DFT results

Ga5In2P2Sb5 (Cm) by PET-OMAD-S (machine-learned potential) → cell volume per atom 27 Å³/atom
ZnMg3O4 (Pm-3m) by r²SCAN → cell volume per atom 9 Å³/atom
FeAgF4 (Cmmm) by PBE+U → cell volume per atom 15 Å³/atom
Re3MoO12 (Im-3m) by MACE-MPA-0 (machine-learned potential) → cell volume per atom 14 Å³/atom
ReWSe4 (P-6m2) by PBE+D3(BJ) → cell volume per atom 20 Å³/atom
MoW3S3Se5 (P3m1), -2.4% isotropic strain within the (0001) plane by PBE+D3(BJ) → cell volume per atom 18 Å³/atom
TiHfSi2 (P21/m) by CHGNet 0.3.0 (machine-learned potential) → cell volume per atom 16 Å³/atom
Ca2SeTe (R-3m), -2% isotropic strain within the (10-10) plane by GGA-PBE → cell volume per atom 29 Å³/atom
ZnMgO2 (R3m), +1.2% isotropic strain within the (0001) plane by DFT-LDA → cell volume per atom 12 Å³/atom
Sn2GeSi3N8 (Pm), +1.5% biaxial strain in the (001) plane by GGA-PBEsol → cell volume per atom 13 Å³/atom
alpha-cristobalite GeO2 (P41212), -1.2% biaxial strain in the (001) plane by PBE+D3(BJ) → cell volume per atom 14 Å³/atom [measured: unstrained GeO2 (P42/mnm): volume = 9.21 Å³/atom (diffraction)]
SrPbTi2O6 (P4mm), at 2.5 GPa by SevenNet-l3i5 (machine-learned potential) → cell volume per atom 12 Å³/atom